According to WC, trigonal titanium hafnium oxide TiHf<sub>2</sub>O<sub>6</sub> in P-31m has a formation energy per atom of -3.3 eV atom⁻¹. According to r2SCAN+D3(BJ)-ATM, tetragonal Ag<sub>2</sub>ZnSiO<sub>4</sub> in I-42m has a formation energy per atom of -1.6 eV atom⁻¹. According to r²SCAN, Ca2Al2Se5 in Ima2 has a formation energy per atom of -1.5 eV atom⁻¹. According to SCAN+rVV10, hexagonal magnesium palladium oxide MgPdO<sub>3</sub> in P6<sub>3</sub>22 has a formation energy per atom of -1.5 eV atom⁻¹. According to rVV10, TiMo2S4Se2 in P-3m1 has a formation energy per atom of -0.8 eV atom⁻¹. At the r²SCAN level, monoclinic In<sub>5</sub>GaAs<sub>2</sub>Sb<sub>4</sub> in C2 shows a formation energy per atom of -0.3 eV atom⁻¹. At the DFT-LDA level, tetragonal CaRhAl<sub>5</sub> intermetallic in P4/mmm shows a formation energy per atom of -0.5 eV atom⁻¹. According to DFT-LDA, trigonal palladium dioxide (PdO<sub>2</sub>) in P-3m1 (remark: doubtful: it relaxed to a cell whose proportions differ from the given one's by over 8%) has a formation energy per atom of -0.7 eV atom⁻¹. At the PET-OMAD-S (machine-learned potential) level, tetragonal CaPt<sub>3</sub>Ga<sub>4</sub> intermetallic in P4/mmm shows a formation energy per atom of -0.7 eV atom⁻¹. At the HSE level, MgAg2SnSSe3 in Cm shows a formation energy per atom of -0.6 eV atom⁻¹. At the RPA@r2SCAN level, V4CrFe in P4/mmm shows a formation energy per atom of -0.1 eV atom⁻¹. At the DFT-LDA level, CaLaSi2 in Amm2 shows a formation energy per atom of -0.7 eV atom⁻¹. At the PET-OMat-S (machine-learned potential) level, tetragonal Al<sub>4</sub>NP<sub>2</sub>As in P-4m2 shows a formation energy per atom of -0.6 eV atom⁻¹. According to BEEF-vdW, orthorhombic cesium rubidium nickel oxide CsRbNiO<sub>2</sub> in Cmcm has a formation energy per atom of -1.2 eV atom⁻¹. According to HSE06+D3(BJ), monoclinic niobium tin platinum sulfide NbSn<sub>2</sub>PtS<sub>8</sub> in P2/m has a formation energy per atom of -0.7 eV atom⁻¹. At the HSE level, trigonal tantalum niobium tungsten carbide TaNbW<sub>2</sub>C<sub>2</sub> in P3m1 (remark: doubtful: it includes the strain energy of another functional's geometry) shows a formation energy per atom of -0.4 eV atom⁻¹. According to r²SCAN, tetragonal hafnium titanate (HfTiO<sub>4</sub>) in P-42<sub>1</sub>m has a formation energy per atom of -3.5 eV atom⁻¹. Experimentally, HfTiO4 (orthorhombic alpha-PbO2 type, disordered, Pbcn) has a formation enthalpy of -2034 kJ/mol, or -3.513 eV/atom (powder, 298 K, oxide-melt solution calorimetry with tabulated oxide enthalpies). According to RPA@r2SCAN, orthorhombic Nb<sub>4</sub>C<sub>3</sub>N in Fmm2 has a formation energy per atom of -0.5 eV atom⁻¹. According to r²SCAN, rhombohedral beryllium mercury magnesium telluride BeHgMg<sub>2</sub>Te<sub>4</sub> in R3m has a formation energy per atom of -0.6 eV atom⁻¹. According to GGA-PBEsol, monoclinic cadmium copper zinc oxide Cd<sub>3</sub>Cu<sub>2</sub>ZnO<sub>6</sub> in C2 has a formation energy per atom of -0.8 eV atom⁻¹. At the DFT-LDA level, trigonal Cd<sub>2</sub>Mg<sub>2</sub>SSe<sub>3</sub> in P3m1 (remark: doubtful: it includes the strain energy of another functional's geometry) shows a formation energy per atom of -0.9 eV atom⁻¹. According to optPBE-vdW, cubic TaMnFeSn intermetallic in F-43m has a formation energy per atom of -0.1 eV atom⁻¹. According to PET-MAD-S 1.6 (machine-learned potential), Zr2InS in R3m (remark: doubtful: it relaxed to a cell whose proportions differ from the given one's by over 8%) has a formation energy per atom of -1.1 eV atom⁻¹. According to DFT-LDA, tetragonal yttrium gold copper silicide YAuCuSi<sub>2</sub> in I-4m2 has a formation energy per atom of -0.7 eV atom⁻¹.